Computed values

With DFT-PBE, we obtain for KNaNiF4 in Fmm2 (-1% biaxial strain in the (001) plane) a calculated Eg of 1.80 eV.
Calculations on Ti₂ZrHfN₄ in No. 8 (under uniaxial strain of +3% in the [010] direction, other dimensions fixed) with DFT-PBEsol yield a calculated Eg of 0.00 eV.
With WC, we obtain for WTa₂ZrC₄ in No. 65 (biaxially strained by +3% in the (010) plane, cell otherwise fixed) a calculated Eg of 0.00 eV.
Calculations on GaInLu₃N₅ in No. 160 with HSE03 yield a calculated Eg of 2.07 eV.
With MS2, we obtain for ZrHfCaSrO₆ in No. 216 a calculated Eg of 3.85 eV.
Calculations on GaAuBa₂O₄ in No. 123 with WC yield a calculated Eg of 0.00 eV.
With BLYP, we obtain for ZrHf₄N₅ in No. 139 a calculated Eg of 0.00 eV.
With DFT-PBEsol, we obtain for AgCuI₂ in No. 115 a calculated Eg of 1.02 eV.
With r2SCAN+D3(BJ), we obtain for Sn₂SSe₃ in No. 164 (-0.5% (0001) biaxial strain) (remark: doubtful: the k-points may have missed a band edge, or a crossing of bands) a calculated Eg of 0.96 eV.
Measurements on GaI3O9 (P63) find a band gap of 3.94 eV (powder, optical measurement). Calculations on GaI3O9 in P63 with HSE06@PBE yield a calculated Eg of 4.67 eV.
Calculations on a two-dimensional crystal of gallium(II) sulfide with DFT-PBE yield a calculated Eg of 2.41 eV.
Calculations on Cd2SeTe in R3m (-2% biaxial strain in the (0001) plane) with revPBE+D3(BJ) yield a calculated Eg of 0.25 eV.
Calculations on Zr₂PbBaO₆ in No. 25 (+0.8% uniaxial deformation along [001]) with PBE0@PBE yield a calculated Eg of 5.64 eV.
Calculations on Zr₂HfO₆ in No. 71 (P = 4.5 GPa) with DFT-PBEsol yield a calculated Eg of 3.43 eV.
Measurements on Al0.5In0.5N (alloy, wurtzite, P63mc) find an optical gap of 2.56 eV (film, sputtered on sapphire, degenerate n-type 10^20-10^21 cm-3, Burstein-Moss shifted). With WC, we obtain for AlInN₂ in No. 156 (+2% uniaxial deformation along [0001]) a calculated Eg of 0.70 eV.
With DFT-PBE, we obtain for Sr₂CP₂Cl₂ in No. 12 (biaxially strained by -3% in the (001) plane, cell otherwise fixed) a calculated Eg of 1.46 eV.
With DFT-HSE06, we obtain for FeCu₂SSe₂ in No. 156 a calculated Eg of 0.00 eV.
Calculations on ZrHf₃ in No. 25 (+2.4% (010) biaxial strain) with WC yield a calculated Eg of 0.00 eV.
Calculations on ZrSrO₂I₂ in No. 99 with GW (G₀W₀@PBE) yield a calculated Eg of 2.79 eV.
In the lab, Ge2SSe (alloy, Pnma) shows a band gap of 1.38 eV (polarised absorption and photoreflectance). With rev-vdW-DF2, we obtain for Ge₂SSe in No. 31 a calculated Eg of 0.78 eV.
Experiment gives unstrained SnS1.25Se0.75 (alloy, P-3m1) an optical gap of 1.71 eV (300 K, piezoreflectance). With HSE06@PBE, we obtain for Sn₄S₅Se₃ in No. 8 (+1.6% uniaxial deformation along [100]) a calculated Eg of 1.18 eV.
Experimentally, BaZrO3 (Pm-3m) has a band gap of 4.97 eV (powder, 295 K, diffuse reflectance). Calculations on cubic perovskite BZO with revPBE yield a calculated Eg of 3.14 eV.
With DFT-HSE06, we obtain for TiNF in F-43m a calculated Eg of 3.03 eV.
Calculations on PbSi₇C₄Ge₄ in No. 156 (P = 2.5 GPa) with DFT-PBE yield a calculated Eg of 0.00 eV.